Simulation summary

orthorhombic copper(I) iodide (Pbam) was studied in HSE06, where its calculated band gap equals 2.75 eV. In experiments on CuI (cubic (Td)), the band gap is 3.12 eV (single crystal, direct).
Within GGA-PBE, hexagonal HgTaS2 (P-6m2) is found to have a volume of 23.9 Å³/atom.
Within VASP (PBEsol), Zn-doped (10^16 cm⁻³) CuGaS2 alloyed with 39% CuAlS2 and grown at 950 °C with an anion share of 1 and a Cu share of 1 is found to have a log10 of the compensating charge per cm³ of 17.64 and a supersaturation of -1.31 eV.
C-face 3C-SiC(111) terminated with 2/3 ML CN and 1/3 ML As under −2.3% strain was studied in GGA-PBEsol, where its grafting energy equals 0.403 eV per site.
Within our DFT code (PBE-D3), protonated Cd-containing AlAsO4 with the ATS framework is found to have a binding of NH3 of 119 kJ/mol, a binding of H2O of 64.8 kJ/mol, a binding of PH3 of 60.7 kJ/mol and a largest sphere that passes of 5.9 Å.
GaAs-based alloy (AlAs fraction: 43%, dopant: Mg, doping level: 10^18.2/cm³, growth temp.: 800 °C, anion share: 0.5) was studied in VASP (PBEsol with hybrid band edges), where its log10 of the holes per cm³ equals 18.06, its acceptor level equals 0.0364 eV and its supersaturation equals -0.0529 eV.
monoclinic AlHF2 (Cc) was studied in r2SCAN+rVV10, where its volume equals 9.9 Å³/atom.
orthorhombic Al2TeS2 (Cmc21) was studied in HSE06, where its calculated least direct gap equals 3.12 eV.
orthorhombic SrNiSi (Pnma) was studied in r²SCAN, where its energy of formation equals -0.54 eV/atom.
melilite-type Pb2ZnSi2O7 was studied in r²SCAN (remark: or more), where its hole mass in the heaviest direction equals 50 mₑ.
Within r2SCAN+rVV10, orthorhombic RaNiPdSi2 (Pbcm) is found to have a density of 6.84 g/cm³, an energy above competing phases of 12 meV/atom, a cohesive energy of 4.73 eV/atom and a states at Fermi level of 0.31 per eV per atom.
Within r2SCAN+U, at the ground state's structure, CsBa2Br3Cl2 (P21/c) is found to have an estimated depth of Eu²⁺'s 5d level below the conduction band of 1.04 eV.
monoclinic Bi2HgS4 (C2/m) was studied in r2SCAN+rVV10, where its density equals 6.46 g/cm³ and its cohesive energy equals 2.93 eV/atom. In experiments on Bi2HgS4 (grumiplucite, C2/m), the density is 7 g/cm³ (calculated from X-ray cell).
LiNiIn2 (Fm-3m) was studied in r2SCAN+rVV10, where its net moment equals 0.00 μB/atom.
Within r²SCAN, rhombohedral Ti2CBi2 (R-3m) is found to have a volume of 20.6 Å³/atom.
monoclinic Cu3Zn2S4 (Pm) was studied in GGA-PBEsol, where its energy of formation equals -0.45 eV/atom.
PrScPt (I4/mmm) was studied in r²SCAN (remark: 4f moments left out), where its net moment equals 0.00 μB/atom.
Within VASP (PBEsol with hybrid band edges), WS2 with 10^20.7 tantalum dopant atoms per cubic centimetre, synthesized at 1000 °C with the anion share set to 0.5 (remark: an upper limit) is found to have a log10 of the compensating charge per cm³ of 12.
Within r²SCAN, Ra2BaTiO5 (Fmmm) is found to have a net moment of 0.00 μB/atom.
Within PET-MAD, by classical dynamics, orthorhombic KAgCa2Cl6 (Pmc21) (element: Ag, temperature: 600, vacancies: 0) (remark: an upper limit) is found to have a log10 of Ag's tracer diffusion coefficient (or its upper limit) at 600 K in the perfect crystal, in dynamics under a universal potential of -6.08 cm²/s and a log10 of Ag's ionic conductivity (or its upper limit) at 600 K in the perfect crystal, in dynamics under a universal potential of -1.91 S/cm.
GaAs, doped with 10^17.5 cm⁻³ Be, grown at 550 °C with anion share 0.8 was studied in VASP (PBEsol with hybrid band edges) (remark: in holes, at the solubility limit), where its log10 of the doping limit per cm³ equals 19.51.
the In4P3As/GaIn3As3Sb heterostructure with a cation-first interface and −1.2% strain in GaIn3As3Sb was studied in GGA-PBEsol, where its size of the barrier's strain equals 1.45 %.
tetragonal AcPdGe3 (I4mm) was studied in r²SCAN, where its energy of formation equals -0.70 eV/atom.
Pt/Ru(0001) at +2% strain, 250 °C, 10000 Pa was studied in our DFT code (PBE) (remark: counted from water less hydrogen), where its energy of adsorbed O equals 1.84 eV.
Zn ZIF with Cl at position 2 and H at 4 and 5 was studied in r2SCAN-D4, where its stiffness under even strain equals 7.80 GPa and its largest sphere that fits equals 10.9 Å.
cubic ordered K1.5Na1.5TbCl6 (Ia-3d) was studied in r2SCAN+rVV10 (remark: 4f levels left out), where its calculated least direct gap equals 5.82 eV.
Ca3PCl3 (Pm-3m) was studied in r2SCAN+rVV10, where its density equals 2.37 g/cm³, its energy above competing phases equals -29 meV/atom and its cohesive energy equals 4.38 eV/atom.
K2NiAs2 (Cmcm) was studied in r2SCAN+rVV10, where its net moment equals 0.00 μB/atom.
Within r²SCAN, tetragonal LaRhSi3 (I4mm) is found to have a calculated band gap of 0.00 eV. When it is measured, the band gap is 0 eV (a metal, no gap).
orthorhombic bismuth phosphate (Pbcn) was studied in r²SCAN, where its volume equals 12.2 Å³/atom. As measured, BiPO4 (P21/m) has a volume of 13.44 Å³/atom (diffraction).
The (112) surface of Sc3NiC4 (Immm) was studied in RPBE, where its adsorption energy of whole N2 in RPBE equals -0.20 eV.
Within PET-MAD, on a structure that it relaxed and DFT didn't, tetragonal Ta2N3(001) surface (P-4m2) is found to have an adsorption energy of H by a learned potential, which relaxed the structure of -0.72 eV.